First-principles data

| Crystal | Space group | System | Theory | Remark | Result | lab value |
|---|---|---|---|---|---|---|
| tetragonal BaPtAl$_3$ | No. 107 | - | r2SCAN+SOC | - | computed band gap E$_g$ 0.0 eV | - |
| V2GaC | P63/mmc | +3% biaxial strain in the (0001) plane, other dimensions held | DFT (r2SCAN) | without LO-TO splitting | ω$_{max}$(Γ) 653 cm⁻¹ | - |
| trigonal Na$_2$TeI$_6$ | No. 162 | - | r2SCAN+rVV10 | - | formation enthalpy -1.0 eV atom⁻¹ | - |
| rhombohedral CdCN$_2$ | No. 166 | (11$\bar{2}$0)-plane biaxial strain: -1.5% | DFT (r2SCAN) | - | c lattice constant 14.37 angstrom; crystallographic density D$_x$ 4.810 g/cm3; mean nearest-neighbour (NN) spacing 1.508 angstrom; shortest Cd–X distance (X in the first shell) 2.345 angstrom; maximum distance from Cd to its first-shell neighbors 2.374 angstrom; (11$\bar{2}$0) out-of-plane strain 1.876 % | unstrained CdCN2 (R-3m): a = 3.532, c = 14.555 Å (diffraction) |
| Ca6AgAuSn4 | I4/mmm | - | PET-OMat-S (machine-learned potential) | - | C$_{44}$ 24.11 GPa; ν$_H$ 0.307; polycrystalline longitudinal elastic wave velocity v$_l$ 3.370 km s⁻¹; v$_t$ (polycrystal) 1.779 km s⁻¹; elastic-constant Debye temperature T$_D$ 196.8 K | - |
| tetragonal PtPd$_2$Mg | No. 123 | - | DFT (PBEsol) | - | bulk modulus K 171 GPa | - |
| Pb5Se4Te | C2/m | +0.75% uniaxial strain along [001] | GFN1-xTB (tight binding) | - | volume per atom 27 Å³ per atom | - |
| zinc blende BP | - | (111) biaxial strain, ε$_∥$ = -3.6%, ε$_⊥$ = 0 | DFT (PBEsol) | - | energy relative to the unstrained structure 49.05 meV per atom; mean in-plane stress σ$_∥$ (positive = tensile) -19.59 GPa | - |